Computed values

DFT-PBEsol predicts that rhombohedral Mg7 Pd2 Y3 (space group R-3m) has an atomic volume of 22.5 Å³/atom. SCAN gives tetragonal Ba3 Ga2 O6 (space group I4/mmm) (at a pressure of 10 GPa) a calculated bandgap energy of 1.57 eV. rev-vdW-DF2 predicts that rhombohedral F2 Ni1 Pt1 (space group R-3m) (+3.6% (0001) biaxial strain, out-of-plane dimension fixed) has a magnetic moment of 0.52 μB per atom. optPBE-vdW predicts that CsK2Cr3Te6 (space group C2/m) (spins alternating (001) planes) (remark: doubtful: it includes the strain energy of another functional's geometry) has an energy difference ΔE relative to the ferromagnetically initialised solution of -0.26 meV per Cr atom. DFT-PBEsol gives tetragonal lead (space group I4/mmm) an atomic volume of 30.0 Å³/atom. When Pb (Fm-3m) is measured, the volume is 30.32 Å³/atom (diffraction). r2SCAN-L predicts that hcp Cr (space group P63/mmc) has an atomic volume of 11.6 Å³/atom. When Cr (Im-3m) is measured, the volume is 11.99 Å³/atom (diffraction). PBEsol+DMFT gives TiIr (space group P4/mmm) a largest persistent d-electron local moment in the paramagnet of 0.125 Bohr magnetons, a maximum short-time (τ = 0) d-shell moment of 1.573 Bohr magnetons and a quasiparticle mass enhancement of 1.124. DFT-PBEsol gives orthorhombic Co2 Fe4 Ni3 Pd1 (space group Amm2) a formation energy per atom of 0.00 eV per atom.